Simulation summary

We ran PBEsol on the V<sub>Ge</sub><sup>0</sup> defect (site 3 of 4) in ordered Ge<sub>0.25</sub>Si<sub>0.75</sub> (P3m1, No. 156) (Si-rich environment, 48 atoms per supercell) and found that its defect formation energy is 2.73 eV.
When the (11-20) surface of YLuO3 (P63/mmc) (5.5 Å film) is calculated with PBEsol, the theoretical minimum direct band gap is 2.290 eV.
We ran MACE-MPA-0 (machine-learned potential) on the (1 0 1) facet of BiO<sub>2</sub>Y<sub>2</sub> (I4/mmm, No. 139) (film 3.7 angstroms in thickness) and found that its surface energy is 0.64 J m⁻².
We ran r2SCAN on the (1 0 0) facet of NbO<sub>4</sub>Ti (Cmmm, No. 65) (film 13.4 angstroms in thickness) (remark: doubtful: it includes the strain energy of another functional's geometry) and found that its surface energy is 0.82 J m⁻².
We ran PET-OMAD-S (machine-learned potential) on the Be<sub>Al</sub> defect (site 1 of 4) in Al<sub>4</sub>As<sub>4</sub>BSb (P1, No. 1) (1/12 substitution) and found that its ΔE<sub>sub</sub> is 0.40 eV.
When a neutral Si vacancy (site 2 of 5) in GeSi5C5Sn (Cm) (36-atom cell, from the pure elements) is calculated with PBE (remark: doubtful: it includes the strain energy of another functional's geometry), the defect formation energy is 3.56 eV.
When the Sn<sub>Si</sub> defect in α-cristobalite O<sub>2</sub>Si (P4<sub>3</sub>2<sub>1</sub>2, No. 96) (1/8 substitution) is calculated with PBE (remark: doubtful: it includes the strain energy of another functional's geometry), the ΔE<sub>sub</sub> is 5.04 eV.
We ran SevenNet-0 (machine-learned potential) on the (11-20) facet of NiAs-type PtSb (film 8.5 angstroms in thickness) and found that its surface energy is 0.57 J m⁻².
We ran PET-OMAD-S (machine-learned potential) on Cd<sub>3</sub>S<sub>2</sub>Se (Imm2, No. 44) and found that its average volume per atom is 25.8 Å³/atom.
When the (11-20) facet of ordered Al<sub>0.5</sub>Ga<sub>0.5</sub>N (P3m1, No. 156) (film 6.3 angstroms in thickness) is calculated with PBE, the average nearest-neighbor distance is 1.853 angstrom, the slab thickness between the outermost nuclei is 4.869 angstrom and the minimum interatomic distance is 1.803 angstrom.
When the (10-10) facet of C<sub>2</sub>NbTi (R-3m, No. 166) (film 4.5 angstroms in thickness) is calculated with r2SCAN (remark: doubtful: it includes the strain energy of another functional's geometry), the surface energy is 4.15 J m⁻².
We ran PBEsol on the (0 0 1) facet of C54 Si<sub>2</sub>Ti (Fddd, No. 70) (film 10.6 angstroms in thickness) and found that its surface energy is 2.13 J m⁻².
When the (101) surface of YB2C2 (P4/mbm) (7.3 Å film) is calculated with r2SCAN, the work function Φ is 3.40 eV.
When BaSrZrTiO6 (F-43m) is calculated with r2SCAN, the electron band mass is 0.65 m_0.
When Li8SiGeO8 (Amm2) is calculated with rigid-ion Morse (force field), the modulus of rigidity (Hill average) is 42.57 GPa, the VRH-averaged elastic modulus E is 113.6 GPa, the max. Γ phonon freq. (computed cell) is 896.3 cm^-1, the ΔH<sub>mix</sub> relative to Li<sub>4</sub>GeO<sub>4</sub> (Cmcm) and Li<sub>4</sub>SiO<sub>4</sub> (Cmcm) is 1.787 meV/atom, the Poisson's ratio ν<sub>H</sub> in the Hill approximation is 0.335 and the longitudinal wave speed c<sub>L</sub> in a polycrystal is 7.890 km s⁻¹.
We ran RPBE on the (1 0 0) facet of Al<sub>2</sub>AuCu (P2<sub>1</sub>/m, No. 11) (film 6.2 angstroms in thickness) and found that its density of electronic states g(E) within roughly 0.2 eV on either side of the Fermi level is 0.335 states/eV per atom.
When NiPtSi<sub>2</sub> (Pmn2<sub>1</sub>, No. 31) is calculated with LDA, the density of electronic states g(E) within roughly 0.4 eV on either side of the Fermi level is 0.272 states/eV per atom.
When the (10-10) facet of BaCP<sub>2</sub> (R-3m, No. 166) (film 4.5 angstroms in thickness) is calculated with PBE, the ionization potential is 4.06 eV.
We ran PET-OMAD-S (machine-learned potential) on the (1 0 0) facet of ordered In<sub>0.8</sub>Al<sub>0.2</sub>P<sub>0.4</sub>As<sub>0.6</sub> (C2, No. 5) (film 18.7 angstroms in thickness) and found that its surface energy is 0.86 J m⁻².
We ran PBEsol on a neutral Li interstitial in KSnAs (P63mc) (24-atom cell, from the pure elements) and found that its defect formation energy is 0.38 eV.
Experimentally, MoSSe (Janus 1H monolayer, P3m1) has an optical gap of 1.75 eV (monolayer, 77 K, photoluminescence). When a sheet of MoSSe (Cm) (4 layers) is calculated with HSE06@PBE, the theoretical bandgap is 1.49 eV.
We ran r²SCAN+rVV10 on the (0 0 1) facet of GeSiTi (C2/c, No. 15) (film 10.8 angstroms in thickness) and found that its density of electronic states g(E) within roughly 0.2 eV on either side of the Fermi level is 0.602 states/eV per atom.
When the (1 1 0) facet of C<sub>2</sub>Hf<sub>2</sub>OTi (I4/mmm, No. 139) (film 6.8 angstroms in thickness) is calculated with PBEsol, the surface energy is 1.58 J m⁻².
We ran MACE-MPA-0 (machine-learned potential) on AlCuTi<sub>2</sub> (Cmmm, No. 65) and found that its bulk modulus B is 116 GPa.
We ran r2SCAN on the (0 1 0) facet of CrN<sub>4</sub>Ti<sub>3</sub> (C2/m, No. 12) (film 5.9 angstroms in thickness) and found that its density of electronic states g(E) within roughly 0.2 eV on either side of the Fermi level is 0.383 states/eV per atom, its DOS spin polarization near E<sub>F</sub> is -14.24 % and its largest single-site spin moment (m<sub>max</sub>) is 2.328 μB.
We ran SevenNet-0 (machine-learned potential) on TaWMo (I4mm) and found that its average volume per atom is 16.7 Å³/atom.
When Al<sub>3</sub>AsPSb (Cm, No. 8) is calculated with PBEsol, the minimum interatomic distance is 2.374 angstrom.
When Ba<sub>2</sub>O<sub>6</sub>SnZr (Fm-3m, No. 225) is calculated with r2SCAN (remark: doubtful: it includes the strain energy of another functional's geometry), the enthalpy of formation is -3.04 eV per atom.
We ran LDA on HfTiTa2O8 (I4/mmm) and found that its largest single-site spin moment (m<sub>max</sub>) is 0.817 μB.
We ran r2SCAN on the (0 1 0) facet of ordered Sn<sub>0.5</sub>Ge<sub>0.5</sub>O<sub>2</sub> (Cmmm, No. 65) (film 13.1 angstroms in thickness) (remark: doubtful: it includes the strain energy of another functional's geometry) and found that its surface energy is 1.32 J m⁻².
We ran r2SCAN on Nb3CN2 (Amm2) and found that its density of electronic states g(E) within roughly 0.4 eV on either side of the Fermi level is 0.400 states/eV per atom.
We ran LDA on HfN<sub>2</sub>Nb (P3m1, No. 156) and found that its density of electronic states g(E) within roughly 0.4 eV on either side of the Fermi level is 0.359 states/eV per atom.